Simulation summary

MnP-type NiSi (Pnma); PET-OMat-S (machine-learned potential); volume 12.1 Å^3/atom; vs experiment: volume = 12.10 Å³/atom (diffraction)
rock-salt vanadium(II) oxide; PET-MAD-S 1.6 (machine-learned potential); volume 9.0 Å^3/atom; vs experiment: volume = 8.74 Å³/atom (diffraction)
CaSn3SeS3 (P4/mmm, no. 123); MACE-MPA-0+D3(BJ) (machine-learned potential); volume 24.6 Å^3/atom
HfZrSO3 (Amm2, no. 38); DFT (PBE); volume 14.9 Å^3/atom
ZnSnO2 (Cm, no. 8); DFT (PBEsol); volume 16.0 Å^3/atom
SnSiGe2O8 (Imm2, no. 44); TPSS; volume 9.9 Å^3/atom
Al3Ni (Pm-3m, no. 221); DFT (PBEsol); volume 13.8 Å^3/atom
CuPt (P4/mmm, no. 123); DFT (PBEsol); volume 13.3 Å^3/atom